Computed values

With HISS, we obtain for the (11-20) surface of Mg2YPd4Al [R-3m] (11.3 Å film) a theoretical bandgap energy of 0.00 eV.

With r2SCAN0, we obtain for Ca2LaInSe2S2 [P2/m] a theoretical bandgap energy of 1.15 eV.

Calculations on monoclinic Y2Sc2AlN5 (yttrium scandium aluminum nitride) [C2/m, monoclinic] with HSE12s yield a theoretical bandgap energy of 1.40 eV.

Calculations on the (110) facet of orthorhombic SnSiGe2 [Imm2, orthorhombic] (7.8 Å film, hydrogen-capped) with GGA-PBEsol yield a theoretical bandgap energy of 1.51 eV.

With HSE06 hybrid DFT, we obtain for Cs2PtCl2Br2 [Pmm2] a theoretical bandgap energy of 3.38 eV.

Calculations on the (11-20) facet of C40 tantalum disilicide [P6_422, hexagonal] (10.3 Å film) with HSEsol yield a theoretical bandgap energy of 0.00 eV. In experiments on bulk TaSi2 (P6222), the band gap is 0 eV (a metal, no gap).

Calculations on the (11-20) facet of rhombohedral Mg2Cd3S5 (magnesium cadmium sulfide) [R-3m, rhombohedral] (5.6 Å film) with HSE06 hybrid DFT yield a theoretical bandgap energy of 0.35 eV.

With MS1, we obtain for monoclinic Cs3SnSb3 (cesium tin antimonide) [Cm, monoclinic] a theoretical bandgap energy of 0.00 eV.

With HSE06+D3(BJ), we obtain for a sheet of monoclinic PbCdBr2I2 [C2/m, monoclinic] (4 layers) a theoretical bandgap energy of 3.43 eV.

Calculations on the (110) facet of tetragonal Mg5Hf3 intermetallic [P4/mmm, tetragonal] (8.8 Å film) with WC yield a theoretical bandgap energy of 0.00 eV.

Calculations on the (101) surface of ScMo2Al4 [I4/mmm] (4.1 Å film) with HSE06 hybrid DFT yield a theoretical bandgap energy of 0.00 eV.

With HSE12s, we obtain for MgZn3O4 [Cmcm] a theoretical bandgap energy of 3.62 eV. When Mg0.25Zn0.75O (alloy, wurtzite, P63mc) is measured, the band gap is 3.8 eV (film, 300 K, optical absorption).

With GGA-PBEsol, we obtain for the (010) facet of monoclinic Y5ZrN6 (yttrium zirconium nitride) [C2/m, monoclinic] (10.2 Å film) a theoretical bandgap energy of 0.00 eV.

With HSEsol+SOC, we obtain for the (010) surface of VMo4 [C2/m] (4.4 Å film) a theoretical bandgap energy of 0.00 eV.

With HSE06 hybrid DFT, we obtain for the (110) facet of tetragonal FeCo5 intermetallic [P4/mmm, tetragonal] (6.9 Å film) a theoretical bandgap energy of 0.00 eV.

Calculations on tetragonal BaIrNiAs2 (barium iridium nickel arsenide) [I-4m2, tetragonal] with HSE06 hybrid DFT yield a theoretical bandgap energy of 0.00 eV.

Calculations on orthorhombic NaLi3S4 (sodium lithium sulfide) [C222, orthorhombic] with HSE06 hybrid DFT yield a theoretical bandgap energy of 2.63 eV.

Calculations on BaMgGe [P4/nmm] with HSE12 yield a theoretical bandgap energy of 0.00 eV.

With GGA-PBEsol, we obtain for rhombohedral Ba4HfSn3O12 (barium hafnium tin oxide) [R-3m, rhombohedral] a theoretical bandgap energy of 3.44 eV.

With HSE06 hybrid DFT, we obtain for the (10-11) facet of hexagonal ZrTi6Sb6 (zirconium titanium antimonide) [P6/mmm, hexagonal] (8.6 Å film) a theoretical bandgap energy of 0.00 eV.

Calculations on monoclinic InAl4As4Sb [Cm, monoclinic] with HSE06 hybrid DFT yield a theoretical bandgap energy of 1.30 eV.

With HSE06 hybrid DFT, we obtain for monoclinic Ag4ZnIn2 intermetallic [C2/m, monoclinic] a theoretical bandgap energy of 0.00 eV.

Calculations on monoclinic WMoS2Te2 [P2/m, monoclinic] with DFT-LDA yield a theoretical bandgap energy of 0.28 eV.

With B3PW91, we obtain for monoclinic Ge4SeTe2S [Cm, monoclinic] (remark: doubtful) a theoretical bandgap energy of 1.14 eV.

Calculations on Hf3ZrNi4Ga2Sb2 [C2] with HSEsol yield a theoretical bandgap energy of 0.59 eV.

Calculations on the (100) facet of tetragonal MoNi2Si2 (molybdenum nickel silicide) [P4/mbm, tetragonal] (6.7 Å film) with GGA-PBEsol yield a theoretical bandgap energy of 0.00 eV.

With HSE06 hybrid DFT, we obtain for the (11-20) facet of rhombohedral Sc2In3N5 (scandium indium nitride) [R3m, rhombohedral] (3.5 Å film) a theoretical bandgap energy of 2.24 eV.

Calculations on the (100) facet of tetragonal Fe8Pt intermetallic [I4/mmm, tetragonal] (8.6 Å film) with HISS yield a theoretical bandgap energy of 0.00 eV.

With MS0, we obtain for tetragonal K4Ca4As3P [I4mm, tetragonal] a theoretical bandgap energy of 2.11 eV.

With HSE06 hybrid DFT, we obtain for the (11-20) facet of rhombohedral Ti3MoC4 (titanium molybdenum carbide) [R-3m, rhombohedral] (4.6 Å film) a theoretical bandgap energy of 0.00 eV.

With PBEsol+DMFT, we obtain for a (010) film of RuPdO4 (ruthenium palladium oxide) (about 10 Å thick ({110} on the underlying tetragonal axes), with N for the outermost O) a theoretical bandgap energy of 0.00 eV.

Calculations on the (110) facet of cubic MnRuNiGa intermetallic [F-43m, cubic] (4.1 Å film) with HSE06 hybrid DFT yield a theoretical bandgap energy of 0.00 eV.